calcium- and silicon-codoped wurtzite AlN, with 16.7% and 16.7% of cation sites occupied, respectively, stress-free, one quasi-random Al32Ca8Si8N48 cell, lowest unconstrained path found for polarization reversal in 48 formula units by HSE06 on r2SCAN+rVV10 geometries => calculated energy band gap (at the transition state) 3.56 eV
zinc-blende-type AlN alloyed with Mg and Ta at cation fractions of 33.3% and 16.7%, respectively, stress-free, one quasi-random Al24Mg16Ta8N48 cell by HSE06 on r2SCAN+rVV10 geometries (remark: this method missed its lab check) => calculated energy band gap (counting any defect levels) 1.57 eV
an antiparallel bilayer of GaS on H-MoTe2 in AbA CbbC stacking, sites lettered from the bottom, anions in capitals, strained to a common lattice by rev-vdW-DF2 with spin-orbit coupling (remark: not checked against measurements) => calculated energy band gap 0.91 eV
GeO<sub>2</sub> [I4<sub>1</sub>/amd] by G0W0@PBEsol on r2SCAN+rVV10 geometries (remark: not checked against measurements) => calculated energy band gap 5.11 eV [measured: GeO2 (rutile, P42/mnm): band gap = 4.68 eV (10 K, optical absorption)]
the 180° domain wall on (010) in polar orthorhombic (Pca21) Hf0.5Zr0.5O2, with the tetragonal pattern reversed and the polar layers in register, which is locally Pbca, cations ordered in planes that alternate along c, at -2% biaxial strain across the polar axis by r2SCAN+rVV10 (remark: not checked against measurements) => calculated energy band gap (of a single domain, on the supercell's k-mesh) 4.52 eV, calculated energy band gap (with the walls, on the supercell's k-mesh) 4.50 eV, VBM shift relative to a single domain -0.01 eV, ΔE<sub>c</sub> relative to a single domain -0.03 eV
zinc-blende-type GaN alloyed with Sr and Ti at cation fractions of 12.5% and 12.5%, respectively, stress-free, one quasi-random Ga36Sr6Ti6N48 cell by r2SCAN meta-GGA (remark: the same calculation in HSE06 missed its lab check) => calculated energy band gap (counting any defect levels) 1.45 eV
ZrO<sub>2</sub>:Ga (6.25 cat%) in the monoclinic P21/c phase with compensating V_O on 1.56% of sites, clamped to the polar phase's (001) plane at -3% biaxial strain, in its own lowest orientation, one quasi-random Zr30Ga2O63 cell by HSE06 on r2SCAN+rVV10 geometries (remark: not checked against measurements) => calculated energy band gap (counting any defect levels) 5.14 eV
monoclinic (P21/c) Hf0.5Zr0.5O2 with S on 6.25% of the anion sites, stress-free, one quasi-random Hf16Zr16O60S4 cell by HSE06 hybrid DFT (remark: not checked against measurements) => calculated energy band gap (counting any defect levels) 3.45 eV
orthorhombic antipolar Hf<sub>0.5</sub>Zr<sub>0.5</sub>O<sub>2</sub> (space group No. 61, Pbca) containing calcium on 3.12% of its cation sites and charge-balancing oxygen vacancies on 1.56% of its O sites, clamped to the polar phase's (001) plane at -3% biaxial strain, in its own lowest orientation, one quasi-random Zr16Hf15CaO63 cell by HSE06 on r2SCAN+rVV10 geometries (remark: not checked against measurements) => calculated energy band gap (counting any defect levels) 5.47 eV
Al-Ta co-doped Pbcn Hf<sub>0.5</sub>Zr<sub>0.5</sub>O<sub>2</sub> (3.12 cat.% Al, 3.12 cat.% Ta), stress-free, one quasi-random Hf15Zr15AlTaO64 cell by GGA-PBEsol (remark: not checked against measurements) => calculated energy band gap (counting any defect levels) 4.15 eV
cubic rocksalt (B1) Al<sub>0.67</sub>Sc<sub>0.33</sub>N with 2.08% indium substitution on the cation sublattice, stress-free, one quasi-random Al31Sc16InN48 cell by r2SCAN meta-GGA (remark: the same calculation in HSE06 missed its lab check) => calculated energy band gap (counting any defect levels) 1.85 eV
wurtzite AlN with Mg on 16.7% of the cation sites and Zr on 16.7% of the cation sites, (0001) film at -3% biaxial strain, one quasi-random Al32Mg8Zr8N48 cell by r2SCAN meta-GGA (remark: the same calculation in HSE06 missed its lab check) => calculated energy band gap (counting any defect levels) 2.42 eV